Computed values

## Ta2Te5 (space group I4/mmm)
r2SCAN meta-GGA results
density of states within about 0.2 eV of the Fermi level: 0.617 states/eV per atom

## ordered Zr0.5Hf0.5Si0.5Ge0.5 (space group Pm), cell parameters taken from ZrTiSiGe
revPBE results
density of states within about 0.2 eV of the Fermi level: 0.209 states/eV per atom

## AsTe (space group Fm-3m), -0.5% biaxial strain in the (001) plane
rev-vdW-DF2 results
density of states within about 0.2 eV of the Fermi level: 0.562 states/eV per atom
mean Fermi velocity: 14.48 10⁵ m/s
energy relative to the unstrained cell: 0.684 meV/atom
mean in-plane stress, positive in tension: -0.813 GPa

## IrBa2O4 (space group I4/mmm), under uniaxial strain of +3% in the [100] direction
DFT-LDA results
density of states within about 0.2 eV of the Fermi level: 0.492 states/eV per atom
energy relative to the unstrained cell: 6.614 meV/atom
uniaxial stress, positive in tension: 4.681 GPa

## ordered CuSe0.5Te0.5 (space group P-6m2), under uniaxial strain of -1.6% in the [0001] direction
DFT (PBEsol) results
density of states within about 0.2 eV of the Fermi level: 0.537 states/eV per atom
mean Fermi velocity: 6.887 10⁵ m/s
energy relative to the unstrained cell: 1.112 meV/atom
uniaxial stress, positive in tension: -1.173 GPa

## SnCuF6 (space group R-3), under uniaxial strain of +2% in the [0001] direction
PBE+U+D3(BJ) results
density of states within about 0.2 eV of the Fermi level: 0.501 states/eV per atom
spin polarisation near the Fermi level: -100 %
largest spin moment on one atom: 0.795 μB

## gamma-AlTi (space group P4/mmm), under an applied pressure of 3 GPa
DFT (PBE) results
density of states within about 0.2 eV of the Fermi level: 0.891 states/eV per atom
mean Fermi velocity: 3.709 10⁵ m/s

## PbInSe2 (space group P4/mmm)
revPBE+D3(BJ) results
density of states within about 0.2 eV of the Fermi level: 0.318 states/eV per atom
mean Fermi velocity: 5.998 10⁵ m/s

## Sn3CGe2 (space group I-4m2)
DFT (PBE) results
density of states within about 0.2 eV of the Fermi level: 0.183 states/eV per atom

## InP (space group P-6m2)
DFT (PBE) results
density of states within about 0.2 eV of the Fermi level: 0.495 states/eV per atom
mean Fermi velocity: 8.326 10⁵ m/s
shear modulus (Hill average): 21.35 GPa
Young's modulus (Hill average): 57.57 GPa
energy relative to the zinc blende structure: 404.9 meV/atom
Poisson's ratio (Hill average): 0.348
lab value: InP (F-43m): shear modulus 33 GPa, Young's modulus 89 GPa; InP (zincblende, F-43m): Poisson's ratio 0.369 (300 K, stress and strain within {111} plane; derived from measured elastic constants, ultrasonic wave velocity)

## Ta2RuN3 (space group P-6), on the lattice of Ta2NbN3
optB88-vdW results
density of states within about 0.2 eV of the Fermi level: 0.714 states/eV per atom

## WGe (space group P-6m2)
PBEsol+SOC results
density of states within about 0.2 eV of the Fermi level: 0.298 states/eV per atom
mean Fermi velocity: 4.466 10⁵ m/s

## SnPdCoAg (space group Pm)
r2SCAN+rVV10 results
density of states within about 0.2 eV of the Fermi level: 0.460 states/eV per atom
spin polarisation near the Fermi level: -26.61 %
largest spin moment on one atom: 1.802 μB

## TaSi4C3Ge2 (space group P3m1), at 1 GPa
rVV10 results
density of states within about 0.2 eV of the Fermi level: 0.293 states/eV per atom

## Ge2Ga2Te5 (space group P-3m1)
DFT (PBE) results
density of states within about 0.2 eV of the Fermi level: 0.425 states/eV per atom

## RuNiGeSi (space group Pm), on the lattice of CoNiGeSi
MS2 results
remark: doubtful
density of states within about 0.2 eV of the Fermi level: 0.145 states/eV per atom

## Pt2Ni2GeSi3 (space group Pm)
DFT (PBE) results
density of states within about 0.2 eV of the Fermi level: 0.344 states/eV per atom

## CoNiGeSi (space group P21), +1.6% biaxial strain in the (001) plane
DFT (PBE) results
density of states within about 0.2 eV of the Fermi level: 0.504 states/eV per atom
energy relative to the unstrained cell: 4.171 meV/atom
mean in-plane stress, positive in tension: 3.389 GPa

## VTiO4 (space group Cmmm)
SCAN results
density of states within about 0.2 eV of the Fermi level: 0.447 states/eV per atom
spin polarisation near the Fermi level: 100 %
largest spin moment on one atom: 1.012 μB

## MoP (space group P-6m2)
DFT (PBEsol) results
density of states within about 0.2 eV of the Fermi level: 0.388 states/eV per atom
mean Fermi velocity: 6.255 10⁵ m/s

## FeLaO3 (space group Pm-3m)
PW91 results
density of states within about 0.2 eV of the Fermi level: 0.443 states/eV per atom
spin polarisation near the Fermi level: -56.94 %
largest spin moment on one atom: 2.573 μB
lab value: FeLaO3 (Pnma): ordered moment 3.77 μB (powder, for Fe, time-of-flight neutron diffraction)

## AlAuSSe (space group R3m)
optB88-vdW results
density of states within about 0.2 eV of the Fermi level: 0.128 states/eV per atom

## Heusler Ga2RhLi
rSCAN results
density of states within about 0.2 eV of the Fermi level: 0.346 states/eV per atom
mean Fermi velocity: 8.967 10⁵ m/s

## SiCu3 (space group Pm-3m)
DFT-LDA results
density of states within about 0.2 eV of the Fermi level: 0.265 states/eV per atom

## RuBi2PbO6 (space group Pmm2), under an applied pressure of 8 GPa
DFT (PBEsol) results
density of states within about 0.2 eV of the Fermi level: 0.311 states/eV per atom

## α-ThSi2-type SrSi2, (110) plane strained biaxially by -3%
DFT (PBE) results
density of states within about 0.2 eV of the Fermi level: 0.299 states/eV per atom
energy relative to the unstrained cell: 19.29 meV/atom
mean in-plane stress, positive in tension: -4.742 GPa

## WTaCN (space group Pmm2), (001) plane strained biaxially by +1%
DFT (PBEsol) results
density of states within about 0.2 eV of the Fermi level: 0.077 states/eV per atom
energy relative to the unstrained cell: 5.440 meV/atom
mean in-plane stress, positive in tension: 8.371 GPa

## TiSnTe4, sheet
DFT (PBEsol) results
density of states within about 0.2 eV of the Fermi level: 0.467 states/eV per atom

## CrSi2-type TaGe2, (0001) plane strained biaxially by +2.25%
DFT (PBE) results
density of states within about 0.2 eV of the Fermi level: 0.361 states/eV per atom

## Zr3Nb3Ga2 (space group Pmm2)
DFT (PBEsol) results
density of states within about 0.2 eV of the Fermi level: 1.276 states/eV per atom

## L12 Cu3Pd (space group Pm-3m), (001) plane strained biaxially by -1%
DFT-LDA results
density of states within about 0.2 eV of the Fermi level: 0.362 states/eV per atom
energy relative to the unstrained cell: 1.708 meV/atom
mean in-plane stress, positive in tension: -1.935 GPa

## L12 Pd3Au (space group Pm-3m), +2% biaxial strain in the (110) plane, other dimensions held
r2SCAN meta-GGA results
density of states within about 0.2 eV of the Fermi level: 1.208 states/eV per atom
energy relative to the unstrained cell: 14.45 meV/atom
mean in-plane stress, positive in tension: 6.937 GPa